Simulation summary

Compound, Symmetry, Case, Functional, Result, experimental value
ScNbO4, I-4m2, -, GGA-PBEsol, unit-cell edge length a 3.925 Å; lattice constant c 10.16 Å; ρ 4.283 g/cm3; average nearest-neighbour interatomic distance 1.986 Å; average distance d_avg from Nb to the 6 nearest atoms 1.981 Å, -
GeSi7, R3, "Sb_{Ge}, 1/4 substitution", GGA-PBEsol, unit-cell edge length a 9.445 Å; lattice constant c 5.751 Å; average bond length at the dopant site (4 nearest neighbors) 2.604 Å; volumetric strain based on volume per atom 1.241 %, -
α-GeS, -, -, rVV10, unit-cell edge length a 10.78 Å; lattice parameter b 3.723 Å; lattice constant c 4.416 Å; ρ 3.923 g/cm3; average nearest-neighbour interatomic distance 2.487 Å; mean layer spacing 5.390 Å, "a = 10.47, b = 3.64, c = 4.3 Å (295 K, on the paper's own axes), density = 4.24 g/cm³ (orthorhombic, single crystal, calculated from X-ray cell)"
CoNiSi2As2, R3m, -, GGA-PBE, unit-cell edge length a 4.082 Å; lattice constant c 18.54 Å, -
defect chalcopyrite HgIn2Te4, -, "Zr_{In} (site 1 of 2), 10% Zr substitution", r²SCAN, unit-cell edge length a 6.394 Å; lattice constant c 12.56 Å; average bond length at the dopant site (4 nearest neighbors) 2.778 Å; volumetric strain based on volume per atom 1.091 %, -
Sb4Te5Se, P1, "As_{Te} (site 2 of 5), 1/20 substitution", GGA-PBEsol, unit-cell edge length a 4.204 Å; lattice parameter b 7.279 Å; lattice constant c 10.17 Å; average bond length at the dopant site (3 nearest neighbors) 2.754 Å; volumetric strain based on volume per atom -1.380 %, -
Al2TeSe, P3m1, "I_{Te} (site 1 of 2), 1/8 substitution", r2SCAN+D3(BJ), unit-cell edge length a 3.904 Å; lattice constant c 16.90 Å; average bond length at the dopant site (3 nearest neighbors) 2.881 Å; volumetric strain based on volume per atom -0.193 %, -
rutile MoO2, P42/mnm, -, GGA-PBEsol, unit-cell edge length a 4.620 Å; lattice constant c 3.162 Å; ρ 6.296 g/cm3; average nearest-neighbour interatomic distance 1.992 Å; shortest interatomic contact 1.992 Å, "a = 4.847, c = 2.814 Å (diffraction); MoO2 (P21/c): density = 6.4 g/cm³ (283 K)"
TaNb3C4, Pmm2, "substitutional vanadium on the Ta site, 1/4 substitution", GGA-PBEsol, unit-cell edge length a 3.110 Å; lattice parameter b 10.63 Å; lattice constant c 5.387 Å; average bond length at the dopant site (6 nearest neighbors) 2.190 Å; volumetric strain based on volume per atom -1.117 %, -
Ga5PAs4, R3m, -, GGA-PBE, unit-cell edge length a 4.028 Å; lattice constant c 49.34 Å, -
Sn2Ge3SiN8, Cm, -, GGA-PBEsol, unit-cell edge length a 10.29 Å; lattice parameter b 5.942 Å; lattice constant c 6.001 Å, -
SrAuSi3, I4mm, "Cd_{Au}, at a (001) biaxial strain of +0.75% (ordered structure's axes), site fraction 1/9", GGA-PBEsol, unit-cell edge length a 4.413 Å; lattice constant c 9.836 Å; average bond length at the dopant site (5 nearest neighbors) 2.627 Å; volumetric strain based on volume per atom 0.526 %, -